First-principles data

According to r²SCAN, Ga12 Pd1 Tb4 (space group Im-3m, cubic) (temperature: 900, phases: crystal) has a mean atomic volume of the crystalline phase from first-principles MD at 900 K of 19.49 A^3/atom. According to r2SCAN+rVV10, Ga2Ge4O10(O2) (space group P-1) has a B_0 of 52 GPa. According to GGA-PBEsol, Al2 Ge2 O7 (space group C2/c, monoclinic) has a density of 4.07 g/cc and an energy relative to the most stable decomposition products of 48 meV/atom. According to r²SCAN, Zr4FeCo (space group I422) has a second-largest principal plasma energy ħω_p as a fraction of the largest of 0.82, a fraction of incident solar radiation absorbed by a flat surface of 37 %, a T_vis (daylight, 10 nm thick film) of 18 %, a localized surface plasmon resonance quality factor −ε_1/ε_2 at 633 nm of 0.18, a reflectivity at 633 nm of 62 % and an absolute reflectance anisotropy between polarizations at 633 nm of 3 points. At the HSE level, calcium metatantalate (space group Pnma, orthorhombic) shows a static dielectric constant κ of 40.6. In the lab, CaTa2O6 (phase not stated) shows a static permittivity of 21.2 (ceramic, microwave frequency). According to r²SCAN, CrB-type nickel monoboride has a formation enthalpy of -0.24 eV atom⁻¹. Measurements on NiB (Cmcm) find a formation enthalpy of -46.4 kJ/mol (orthorhombic, 298 K). According to Boltzmann equation in r2SCAN+U, A-site-ordered perovskite YCu3Mn4O12 (space group Im-3) has a wave-like tunneling fraction of the lattice thermal conductivity at room temperature from the Boltzmann transport equation with r2SCAN+U of 6.28 % and an average phonon linewidth-to-frequency ratio at room temperature from the Boltzmann transport equation with r2SCAN+U of 1.43 %. According to r²SCAN, B1 Fe5 Ge2 (space group I4/mcm, tetragonal) (remark: the magnetic order is undecided) has a magnetic moment per atom of 1.39 μB per atom. According to Boltzmann equation in the hybrid HSE06, double perovskite strontium copper tellurate (remark: without scattering by spins) has a max-to-min anisotropy ratio of the phonon thermal conductivity at room temperature from HSE06 BTE calculations of 1.31, a min. principal κ_L (300 K, BTE, HSE06) of 1.73 W/(m·K), an average κ_L at room temperature (HSE06, BTE) of 2.09 W/(m·K) and an average lattice thermal conductivity at room temperature for a grain size of 20 nm (HSE06) of 1.52 W/(m·K). According to r²SCAN, Y3Ge3Si2 (space group Fdd2) has a hyperbolic bandwidth of 0.00 eV, a C*_ab of 3, a L* colour parameter of 77, a color coordinate a* of 0.00, a b* of 3 and a minimum plasma energy over polarizations of 2.12 eV. At the r2SCAN+U level, Ca1 Cr1 O7 P2 (space group P-1, triclinic) shows a G-modulus of 37 GPa and an elastic modulus of 93 GPa. According to r2SCAN+rVV10, Al2 Ge1 Se1 (space group I-42d, tetragonal) has a formation enthalpy of -0.42 eV atom⁻¹. At the r²SCAN level, the (10-1) surface of Y2ZrN3 (space group C2/m) shows a workfunction of 1.65 eV. At the r2SCAN+rVV10 level, Sb1 Si1 Te3 (space group R-3, rhombohedral) shows a magnetic moment per atom of 0.00 μB per atom. At the HSE06 with spin-orbit coupling level, S1 Te1 Tl1 (space group P2_1, monoclinic) shows a HSE06 spin-splitting energy ΔE at the CBM of 12 meV, a linear spin-splitting coefficient at the conduction band minimum (HSE06) of 0.32 eV Å, a Rashba character of the spin texture around the conduction band minimum in HSE06 of 0.00 %, a HSE06 single-axis weight of the spin polarisation at the bottom of the conduction band of 100 %, a HSE06-calculated overall uniaxial share of spin polarisation at the conduction band edge of 100 % and a valley splitting energy at the top of the valence band with the HSE06 hybrid functional of 0.000 meV. At the r2SCAN+rVV10 level, Ta2 Te9 (space group P-1, triclinic) (remark: with spin-orbit coupling) shows an energy relative to the most stable decomposition products of 31 meV/atom. At the r²SCAN level, a (11-1)-oriented surface of Ba3 Nb4 O15 Ti1 (space group Pc, monoclinic) shows a surface energy σ of 1.00 J m-2. According to r2SCAN+U, Ca2 Ni1 O6 Te1 (space group P2_1/c, monoclinic) has a B_0 of 151 GPa. According to r2SCAN+U, zinc-blende CoO (space group F-43m) (remark: without scattering by spins) has a r2SCAN+U phonon thermal conductivity in the a direction at room temperature from Boltzmann transport theory of 73.71 W/(m·K), a lattice thermal conductivity along the b axis at room temperature (BTE, r2SCAN+U) of 73.71 W/(m·K), a κ_L along c at room temperature (r2SCAN+U, phonon BTE) of 73.71 W/(m·K), a lattice thermal conductivity along the most conductive direction at room temperature (BTE, r2SCAN+U) of 73.71 W/(m·K) and a r2SCAN+U BTE mean phonon thermal conductivity at room temperature neglecting phonon-isotope scattering of 73.76 W/(m·K). According to r²SCAN, Sc3AsTe2 (space group R-3m) has a magnetic moment per atom of 0.00 μB per atom. According to r2SCAN+rVV10, a (110)-oriented surface of Ba1 O3 Zn2 (space group Cmc2_1, orthorhombic) has a surface energy σ of 0.91 J m-2. At the r²SCAN level, a (10-1)-oriented surface of α-strontium germanate shows an ionization potential of 6.63 eV. According to r2SCAN+rVV10, Na2N2F (space group R-3m) has an a-axis plasma energy ħω_p of 2.83 eV, a Drude plasma frequency for E ∥ b of 2.83 eV, an intraband plasma frequency for c-axis polarisation of 0.53 eV and an intraband plasma frequency maximised over crystal directions of 2.83 eV. At the r2SCAN, with independent particles level, Ag2 Mg9 Na1 (space group I4_1/amd, tetragonal) shows a 365 nm k value of the film of 2.89 and an optical constant n of the film at a wavelength of 365 nm of 0.56. According to r²SCAN, As1 C1 Ti3 (space group Cmcm, orthorhombic) has a density of 5.60 g/cc, an energy relative to the most stable decomposition products of -44 meV/atom, a cohesive energy of 5.93 eV atom⁻¹ and a DOS(E_F) of 0.47 per eV per atom. According to r²SCAN, terbium oxytelluride (space group I4/mmm, tetragonal) has a formation enthalpy of -3.29 eV atom⁻¹. At the r²SCAN level, a (123)-oriented surface of Ca3 Pd2 Zn9 (space group Immm, orthorhombic) shows a workfunction of 3.59 eV. According to r²SCAN, a (211)-oriented surface of Cu3 Te4 Ti1 (space group P-43m, cubic) has a surface energy σ of 0.49 J m-2. At the r²SCAN level, Ca1 Mg2 P2 (space group P-3m1, trigonal) shows an a-axis lattice thermal conductivity at room temperature (r2SCAN, phonon BTE) of 8.64 W/(m·K), a lattice thermal conductivity along the b axis at room temperature (BTE, r2SCAN) of 8.64 W/(m·K), a c-axis κ_lat at room temperature from first-principles Boltzmann transport (r²SCAN) of 7.63 W/(m·K), a mean free path above which phonons carry half of the heat at room temperature (Boltzmann transport, r²SCAN) of 29.4 nm, a Tr(κ_L)/3 of the isotopically pure material at room temperature (BTE, r2SCAN functional) of 8.53 W/(m·K) and a proportion of heat-carrying phonon scattering due to four-phonon interactions in an r2SCAN BTE calculation at room temperature of 5.6 %. At the r²SCAN level, layered perovskite Sr2RuO4 (space group I4/mmm) shows a G-modulus of 78 GPa and an elastic modulus of 199 GPa. Experiment gives it a shear modulus of 66.8 GPa (a Voigt average, at room temperature, from the elastic constants, on a single crystal). According to PBEsol, with HSE06's band energies, silver aluminium telluride (space group I-42d, tetragonal) (carriers: electrons) has an acoustic phonon contribution to electron resistivity (to the nearest 5%) of 5 % and a HSE06 electron DOS effective mass of 0.14 m_e. At the r²SCAN level, B2 Co1 Fe4 Si1 (space group I4/mcm, tetragonal) shows a formation enthalpy of -0.22 eV atom⁻¹.